DFT results

Calculations on Al₃Fe₂ [#164] (lattice fixed to that of Fe₂Ga₃) with DFT-HSE06 yield an electronic density of states near the Fermi level (within about 0.2 eV) of 0.188 states/eV per atom, a spin polarisation of the electronic states near the Fermi level of -15.24 % and a largest local spin magnetic moment μ_spin of 2.769 Bohr magnetons. Calculations on Cu₃Au₂ [#139] (at 12 GPa) with DFT-HSE06 yield an electronic density of states near the Fermi level (within about 0.2 eV) of 0.216 states/eV per atom. With DFT (LDA), we obtain for MgY2ScN [P4/mmm] an electronic density of states near the Fermi level (within about 0.2 eV) of 0.750 states/eV per atom. With HSEsol, we obtain for Pd₃ZrSc₂ [#123] an electronic density of states near the Fermi level (within about 0.2 eV) of 0.669 states/eV per atom. With AM05, we obtain for CdN₂ [#191] an electronic density of states near the Fermi level (within about 0.2 eV) of 0.254 states/eV per atom and a Fermi-surface average of vF of 3.758 10⁵ m/s. With DFT-HSE06, we obtain for Al₂Ni₃Mo [#123] an electronic density of states near the Fermi level (within about 0.2 eV) of 0.411 states/eV per atom, a G_VRH of 89.27 GPa, an E_Hill of 233.2 GPa, a C11 of 287.2 GPa, a C12 of 151.0 GPa and a C13 of 169.4 GPa. With DFT-PBEsol, we obtain for Al₄CuAg₂Ir [#156] an electronic density of states near the Fermi level (within about 0.2 eV) of 0.234 states/eV per atom. Calculations on Sr2CoAuO [P4/mmm] with DFT-PBEsol yield an electronic density of states near the Fermi level (within about 0.2 eV) of 0.462 states/eV per atom, a spin polarisation of the electronic states near the Fermi level of -23.88 %, a G_VRH of 37.41 GPa, an E_Hill of 95.46 GPa, a C11 of 115.5 GPa and a C12 of 27.51 GPa. Calculations on ZrScAg8 [P4/m] with DFT-PBEsol yield an electronic density of states near the Fermi level (within about 0.2 eV) of 0.231 states/eV per atom. With DFT-HSE06, we obtain for Cu₂IrFe [#99] (remark: not the ground state) an electronic density of states near the Fermi level (within about 0.2 eV) of 0.517 states/eV per atom, a spin polarisation of the electronic states near the Fermi level of -25.07 % and a largest local spin magnetic moment μ_spin of 3.398 Bohr magnetons. Calculations on WC-type HfS ((112̄0)-plane biaxial strain: +2.4%, cell clamped out of plane) with LDA (VWN) yield an electronic density of states near the Fermi level (within about 0.2 eV) of 0.071 states/eV per atom. With DFT-HSE06, we obtain for Zn₂RhBa [#160] (lattice fixed to that of BaRhCu₂) an electronic density of states near the Fermi level (within about 0.2 eV) of 0.417 states/eV per atom and a Fermi-surface average of vF of 4.622 10⁵ m/s. Calculations on Al₄GaIr₅ [#123] with DFT-HSE06 yield an electronic density of states near the Fermi level (within about 0.2 eV) of 0.172 states/eV per atom. With TM, we obtain for Ru5PdSi4 [P4/mmm] an electronic density of states near the Fermi level (within about 0.2 eV) of 0.663 states/eV per atom. Calculations on PtIr [#166] with DFT-r2SCAN yield an electronic density of states near the Fermi level (within about 0.2 eV) of 1.279 states/eV per atom, a Fermi-surface average of vF of 5.013 10⁵ m/s, a G_VRH of 136.1 GPa, an E_Hill of 358.4 GPa, a C11 of 493.4 GPa and a C12 of 262.6 GPa. Calculations on W₂Ta₃N₅ [#187] with OFR2 yield an electronic density of states near the Fermi level (within about 0.2 eV) of 0.360 states/eV per atom. Calculations on AgCoNb [#194] with DFT-r2SCAN yield an electronic density of states near the Fermi level (within about 0.2 eV) of 0.922 states/eV per atom, a spin polarisation of the electronic states near the Fermi level of -36.24 % and a largest local spin magnetic moment μ_spin of 1.741 Bohr magnetons. With TM, we obtain for W₂O₂IBr₃ [#1] an electronic density of states near the Fermi level (within about 0.2 eV) of 0.276 states/eV per atom. Calculations on L12 Ni₃Si (ε_[110] = +1%, uniaxial) with AM05 yield an electronic density of states near the Fermi level (within about 0.2 eV) of 0.560 states/eV per atom and a Fermi-surface average of vF of 1.494 10⁵ m/s. With OFR2, we obtain for Heusler SnCo₂Mn (ε_[110] = +1.5%, uniaxial) an electronic density of states near the Fermi level (within about 0.2 eV) of 0.367 states/eV per atom, a Fermi-surface average of vF of 5.061 10⁵ m/s, a spin polarisation of the electronic states near the Fermi level of 66.01 % and a largest local spin magnetic moment μ_spin of 3.275 Bohr magnetons. As measured, unstrained SnCo2Mn (L2_1, Fm-3m) has an ordered moment of 3.6 μB (for Mn). Calculations on GaBNSb [#26] with DFT-PBEsol yield an electronic density of states near the Fermi level (within about 0.2 eV) of 0.235 states/eV per atom. Calculations on ZnPt₂Ag [#119] (lattice fixed to that of RhPt₂Zn) with HSE03 yield an electronic density of states near the Fermi level (within about 0.2 eV) of 0.384 states/eV per atom and a Fermi-surface average of vF of 6.765 10⁵ m/s. With DFT (LDA), we obtain for CuCo₂Ti₃ [#123] (biaxially strained by -3% in the (001) plane) an electronic density of states near the Fermi level (within about 0.2 eV) of 1.396 states/eV per atom and a largest local spin magnetic moment μ_spin of 0.000 Bohr magnetons. With DFT-PBEsol, we obtain for Fe₂La₂O₃S₂ [#139] an electronic density of states near the Fermi level (within about 0.2 eV) of 0.536 states/eV per atom, a spin polarisation of the electronic states near the Fermi level of -17.40 % and a largest local spin magnetic moment μ_spin of 2.833 Bohr magnetons. In the lab, Fe2La2O3S2 (I4/mmm) shows an ordered moment of 3.3 μB (anti-Sr2MnO2Mn2Sb2 type, tetragonal, for Fe, 1.8 K, neutron powder diffraction).